Computed values

Ni3Sn in Pmmn by LDA -> theoretical electronic band gap 0.00 eV [expt.: Ni3Sn (P63/mmc): band gap = 0 eV (a metal, no gap)]
ZrTaIr$_2$Si$_2$(100) surface in Pmn2$_1$, 3.9 Å thick film by PBEsol -> theoretical electronic band gap 0.00 eV
rutile GeO$_2$ in P4$_2$/mnm by AM05 -> theoretical electronic band gap 1.30 eV [expt.: optical gap = 5.35 eV (rutile, direct-allowed transition)]
Sn$_3$Se$_5$S in R3 by HSE06@PBE -> theoretical electronic band gap 1.09 eV [expt.: Sn3Se5S (alloy, P-3m1): optical gap = 1.41 eV (300 K, piezoreflectance)]
GeSc2Te4 in I-4m2, (100) surface, 14.6 Å film by r2SCAN -> theoretical electronic band gap 0.65 eV
zinc-blende GaN(110) surface, 11.2 Å thick film by r2SCAN -> theoretical electronic band gap 1.77 eV [expt.: bulk GaN (zincblende, F-43m): band gap = 3.23 eV (direct, modulated photoreflectance)]
ilmenite-type MgGeO$_3$(11$\bar{2}$0) surface in R$\bar{3}$, 9.9 Å thick film by PBE0@PBE -> theoretical electronic band gap 5.13 eV [expt.: bulk MgGeO3 (Pbca): optical gap = 5.68 eV (polycrystal, 295 K, diffuse reflectance)]
In2SeS in R3m, sheet, 1 layer by LDA -> theoretical electronic band gap 1.54 eV
In$_2$GaAl$_4$PAs$_6$ in Cm by HSE06@PBE -> theoretical electronic band gap 1.58 eV
PbSnSSe(11$\bar{2}$0) surface in R3m, 4.2 Å thick film by revTPSS -> theoretical electronic band gap 1.47 eV
Ti4S2Te5Se, sheet by HSEsol -> theoretical electronic band gap 0.00 eV
AgReO4 in I41/a by r2SCAN -> theoretical electronic band gap 2.23 eV
Al$_6$C$_3$SeS$_2$, (10-10) film, approximately 10 Å in thickness, {11-20}-oriented with respect to the parent hexagonal axes by SCAN -> theoretical electronic band gap 1.86 eV
Ba$_2$TiPbO$_6$ in P4mm by HSE06 -> theoretical electronic band gap 2.17 eV
MgZn$_3$O$_4$ in Amm2 by PBE -> theoretical electronic band gap 1.30 eV [expt.: Mg0.25Zn0.75O (alloy, wurtzite, P63mc): band gap = 3.8 eV (film, 300 K, optical absorption)]
Cd in Fm$\bar{3}$m by LDA -> theoretical electronic band gap 0.00 eV [expt.: Cd (P63/mmc): band gap = 0 eV (a metal, no gap)]